Calculated properties

Crystal & Symmetry & System & experimental value & Functional & Remark & Result \\
\hline
ordered Sr$_{1.5}$Ca$_{1.5}$Pb$_5$ & C2 & fixed Sr$_3$Ca$_3$Sn$_{10}$ cell & - & HSE06 & - & DOS within ~0.4 eV of E$_F$ 0.381 states/eV per atom \\
defect pyrochlore PbSnO$_3$ & - & 4 GPa & - & r²SCAN+SOC & - & DOS within ~0.4 eV of E$_F$ 0.538 states/eV per atom \\
ordered Sb$_{0.5}$P$_{3.5}$GaAl$_2$ & Imm2 & - & - & r²SCAN & - & DOS within ~0.4 eV of E$_F$ 0.181 states/eV per atom \\
Mn$_2$CuAl$_5$ & Amm2 & - & - & LDA & - & DOS within ~0.4 eV of E$_F$ 0.505 states/eV per atom; spin polarization near the Fermi level -13.45 %; largest on-site spin moment 2.123 μ_B \\
TaNb$_2$MoC$_4$ & P1 & P1 configuration & - & HSE06 & doubtful: the cells may differ in a second way, such as a distortion that only some of them made, so their differences needn't come from the stated change & DOS within ~0.4 eV of E$_F$ 0.222 states/eV per atom \\
FeCSi & C2/m & ferromagnetic & - & optB86b-vdW & - & DOS within ~0.4 eV of E$_F$ 0.469 states/eV per atom; spin polarization near the Fermi level -7.98 %; largest on-site spin moment 0.485 μ_B \\
MnPdSb4 & P2/m & spins parallel & - & HSE06 & - & DOS within ~0.4 eV of E$_F$ 0.354 states/eV per atom; spin polarization near the Fermi level 1.49 %; largest on-site spin moment 3.135 μ_B \\
InGa$_6$N$_4$As$_3$ & R3m & (0001)-plane biaxial strain: -0.5% & - & PBEsol & - & DOS within ~0.4 eV of E$_F$ 0.127 states/eV per atom; E$_{strain}$ 0.434 meV/atom; average in-plane stress (tensile positive) -0.940 GPa \\
W$_2$MnPtNi$_2$ & P4mm & (100)-plane biaxial strain: +1.6% & - & SOGGA & - & DOS within ~0.4 eV of E$_F$ 0.916 states/eV per atom; largest on-site spin moment 2.781 μ_B \\
HfMo$_2$VN$_4$ & Cm & - & - & HSE06 & doubtful: the cells may differ in a second way, such as a distortion that only some of them made, so their differences needn't come from the stated change & DOS within ~0.4 eV of E$_F$ 0.228 states/eV per atom \\
La$_3$MnSb$_5$ & P6$_3$/mcm & fixed La$_3$TiSb$_5$ cell & - & EV93 & doubtful & DOS within ~0.4 eV of E$_F$ 0.492 states/eV per atom \\
CoPt$_4$Ge$_3$ & I4/mmm & - & - & PBEsol+SOC & - & DOS within ~0.4 eV of E$_F$ 0.686 states/eV per atom; largest on-site spin moment 1.441 μ_B; maximum absolute local orbital moment 0.014 μ_B \\
BaZnGa$_2$Ge & F222 & F222 configuration & - & PBEsol & - & DOS within ~0.4 eV of E$_F$ 0.317 states/eV per atom; energy relative to the ordered I$\bar{4}$m2 structure -7.366 meV/atom \\
PdCoSi$_4$ & R$\bar{3}$m & - & - & PBEsol & - & DOS within ~0.4 eV of E$_F$ 0.231 states/eV per atom \\
MnFeCo$_{20}$Pt$_2$ & Amm2 & - & - & HSE06 & - & DOS within ~0.4 eV of E$_F$ 0.335 states/eV per atom; spin polarization near the Fermi level -32.54 %; largest on-site spin moment 3.668 μ_B \\
FeNi2B & Pnma & +1.5% biaxial strain in the (001) plane, other dimensions held & - & LDA & - & DOS within ~0.4 eV of E$_F$ 0.818 states/eV per atom; spin polarization near the Fermi level -48.39 %; largest on-site spin moment 2.294 μ_B \\
BaMnNiAs$_2$ & I$\bar{4}$m2 & parallel spins & - & LDA & - & DOS within ~0.4 eV of E$_F$ 0.710 states/eV per atom; largest on-site spin moment 0.000 μ_B \\
Nb$_3$VAu$_2$ & P$\bar{1}$ & - & - & HISS & - & DOS within ~0.4 eV of E$_F$ 0.486 states/eV per atom \\
Y2Ru2O7 & Fd-3m & -0.5% uniaxial strain along [001] & unstrained Y2Ru2O7 (cubic pyrochlore, Fd-3m): ordered moment 1.36 μB (for Ru, neutron powder diffraction) & PBEsol & - & DOS within ~0.4 eV of E$_F$ 0.697 states/eV per atom; spin polarization near the Fermi level -13.60 %; largest on-site spin moment 0.216 μ_B \\
NiCu4 & P42/m & at 4 GPa & - & PBEsol & - & DOS within ~0.4 eV of E$_F$ 0.486 states/eV per atom \\
CrPSiO & Pmc21 & spins parallel & - & optPBE-vdW & - & DOS within ~0.4 eV of E$_F$ 0.340 states/eV per atom; spin polarization near the Fermi level -17.18 %; largest on-site spin moment 3.864 μ_B \\
Ag5Cu4Ge2Sb & P3m1 & - & - & r²SCAN & - & DOS within ~0.4 eV of E$_F$ 0.333 states/eV per atom \\
TaNb$_2$WS$_8$ & P$\bar{6}$m2 & - & - & r²SCAN+rVV10 & - & DOS within ~0.4 eV of E$_F$ 0.506 states/eV per atom \\
HfPd6Ag & Amm2 & - & - & r²SCAN & - & DOS within ~0.4 eV of E$_F$ 0.739 states/eV per atom; energy relative to the ordered P4/mmm structure 6.193 meV/atom \\
NbPdSi & Pnma & (010)-plane biaxial strain: -2.4% & - & r²SCAN+SOC & doubtful: the average over energy may be far from the value at the Fermi level itself, and can even change the other way & DOS within ~0.4 eV of E$_F$ 0.528 states/eV per atom \\
GdPdBi & P4/nmm & - & - & PBEsol & - & DOS within ~0.4 eV of E$_F$ 0.797 states/eV per atom; spin polarization near the Fermi level -29.54 %; largest on-site spin moment 6.866 μ_B; energy relative to the ordered F$\bar{4}$3m structure 486.9 meV/atom \\
WSn2O6 & P42/mnm & - & - & HLE17 & - & DOS within ~0.4 eV of E$_F$ 0.284 states/eV per atom \\
Ta$_2$Sn$_3$Te$_{10}$ & P$\bar{3}$m1 & - & - & HSE06+D3(BJ) & - & DOS within ~0.4 eV of E$_F$ 0.354 states/eV per atom \\
V$_4$AgAuS$_8$ & Cm & 1.5 GPa & - & rSCAN & - & DOS within ~0.4 eV of E$_F$ 0.571 states/eV per atom \\
ordered PtSe$_{1.75}$Te$_{0.25}$ & P3m1 & - & - & r²SCAN+SOC & - & DOS within ~0.4 eV of E$_F$ 0.268 states/eV per atom \\
Ir$_3$RuTe$_8$ & R$\bar{3}$ & - & - & PBEsol & - & DOS within ~0.4 eV of E$_F$ 0.611 states/eV per atom \\
tetragonal rutile VO$_2$ & - & - & - & PBEsol & - & DOS within ~0.4 eV of E$_F$ 0.544 states/eV per atom; spin polarization near the Fermi level 68.80 %; highest zone-center phonon frequency of the computed cell 696.4 cm-1; largest on-site spin moment 0.861 μ_B \\